First-principles data

| Crystal | Symmetry | System | Theory | Result | lab value |
|---|---|---|---|---|---|
| CoIn₂ | Fddd | - | DFT (PBEsol) | volume 17.7 Å³ per atom | volume = 18.46 Å³/atom (diffraction) |
| MnFe₃PtNi₃ | Imm2 | (100)-oriented surface, 8.9 Å thin film | HISS | density of states within about 0.2 eV of the Fermi level 0.206 states/eV per atom; spin polarisation near the Fermi level 3.96 %; largest spin moment on one atom 4.468 μB | - |